Simulation summary

Pb31CrSe32 in Fmm2 by r2SCAN+rVV10 -> theoretical density 8.15 g/cm3, E_hull (compound itself excluded from the hull) 16 meV per atom, crystal binding energy relative to isolated atoms 3.57 eV atom⁻¹
InAl4Sb5 in I-4 by DFT (r2SCAN) -> volume 30.5 Å³ per atom
Bi4 Ge1 Te7 in P-3m1, #164 by r2SCAN+D4 -> theoretical density 7.36 g/cm3, E_hull (compound itself excluded from the hull) 15 meV per atom; vs observed: density = 7.61 g/cm³ (hexagonal)
Co1 Nb3 Se8 in P2/m, #10 by r2SCAN+rVV10 -> maximum magnetic moment on an individual atom 1.75 Bohr magnetons, magnetization 0.04 T, magnitude of the spin polarisation P at the Fermi energy 11 %, min(E_non-FM) − E_FM 178 meV per magnetic atom
K1 Pt2 S3 in R-3m, #166 by r2SCAN+rVV10 -> theoretical density 6.46 g/cm3, E_hull (compound itself excluded from the hull) -33 meV per atom, crystal binding energy relative to isolated atoms 4.51 eV atom⁻¹; vs observed: K1 Pt2 S3 (phase not stated): density = 6.44 g/cm³ (288 K)
spinel ZnSc2S4 by hybrid DFT (HSE06) -> theoretical energy gap 1.54 eV; vs observed: band gap = 2.07 eV (powder, diffuse reflectance)
Ti6Ni7Ga16 in Fm-3m, (100) surface, no spin by r2SCAN+rVV10 -> WF 4.55 eV
Co3 Si1 Ta2 in P63/mmc, #194 by DFT (r2SCAN) (remark: the magnetic order is undecided) -> maximum magnetic moment on an individual atom 0.08 Bohr magnetons, magnetization 0.06 T, magnitude of the spin polarisation P at the Fermi energy 12 %, min(E_non-FM) − E_FM 0.0 meV per magnetic atom
Hf4Mn2In5 in Pbam by DFT (r2SCAN) -> net magnetization 0.34 Bohr magnetons per atom
chromium diantimonide in C2/c, #15 by DFT (r2SCAN) -> average formation energy E_f for a vacancy set 1.15 eV
Ba3MgO in Pm-3m, (221) surface by r2SCAN+rVV10 -> surface energy per unit area 0.54 J m-2
As1 Cl5 Cs2(100) surface in I4mm, #107 by r2SCAN+rVV10 -> surface energy per unit area 0.21 J m-2
Na3Sn in I4/mmm, (110) surface by DFT (r2SCAN) -> surface energy per unit area 0.35 J m-2
Cd8 P32 Si16 Ta1 Zn7 in I-4, #82 by DFT (r2SCAN) (remark: the magnetic order is undecided) -> maximum magnetic moment on an individual atom 0.37 Bohr magnetons, magnetization 0.01 T, min(E_non-FM) − E_FM 0.0 meV per magnetic atom
Co1 Nb1 V1(211) surface in Amm2, #38 by DFT (r2SCAN) -> surface energy per unit area 2.85 J m-2
Ag2 Cd1 S2 Se2 Si1 in C2, #5 by hybrid DFT (HSE06) -> volume 24.1 Å³ per atom
Mo1 Pt31 S32(121) surface in Imm2, #44 by DFT (r2SCAN) (remark: may be polar) -> surface energy per unit area 1.21 J m-2
As1 Hf8 Se32 Te7 in C2/m, #12 by vdW-DF-cx -> theoretical density 6.65 g/cm3, E_hull (compound itself excluded from the hull) 53 meV per atom, DOS at the Fermi level 0.19 per eV per atom
Cr3VO6 in R3 by r2SCAN+U -> theoretical density 5.12 g/cm3, E_hull (compound itself excluded from the hull) 6 meV per atom
Ba2 Ir1 O5 in Pnma, #62 by DFT (r2SCAN) -> net magnetization 0.00 Bohr magnetons per atom
C2 U1 V1 in Pnma, #62 by DFT (r2SCAN) -> formation energy -0.48 eV atom⁻¹
Co3 Mg2 Si1 in R-3m, #166 by r2SCAN, from the Fermi surface -> mean plasma frequency 3.07 eV
AgPt8Sn7S8 in P1 by DFT (r2SCAN) -> theoretical density 9.84 g/cm3, E_hull (compound itself excluded from the hull) 90 meV per atom, crystal binding energy relative to isolated atoms 4.48 eV atom⁻¹, DOS at the Fermi level 0.29 per eV per atom
Ba1 Pd5 Si2(001) surface in Immm, #71 by RPBE -> hydrogen adsorption energy calculated with the RPBE functional -0.15 eV
dimolybdenum nitride in I41/amd, #141, no spin by DFT (r2SCAN) -> volume 12.0 Å³ per atom; vs observed: Mo2N (I41/amd): volume = 11.76 Å³/atom (diffraction)
Ca1 Lu2 S4 in Pnma, #62, start: r²SCAN by GW (G₀W₀@r2SCAN) -> theoretical energy gap 3.09 eV
Ba1 Bi1 Pt2 Sn1 in P21/m, #11 by DFT (r2SCAN) -> G 23 GPa, elastic modulus 63 GPa
As1 S1 Sc3 in Pnma, #62 by DFT (PBEsol) -> bulk modulus 100 GPa
Ni1 Sc1 Zn1(021) surface in Cmcm, #63, no spin by r2SCAN+rVV10 -> WF 3.33 eV
F1 O3 S1 Tb1 in P21/m, #11 by DFT (r2SCAN) (remark: 4f levels left out) -> theoretical energy gap 5.23 eV
ScMoO4 in C2/m by DFT (r2SCAN) -> theoretical density 4.94 g/cm3, E_hull (compound itself excluded from the hull) 50 meV per atom, crystal binding energy relative to isolated atoms 6.31 eV atom⁻¹
Ga2 Si1 Te1 in I-42d, #122 by hybrid DFT (HSE06) -> volume 26.0 Å³ per atom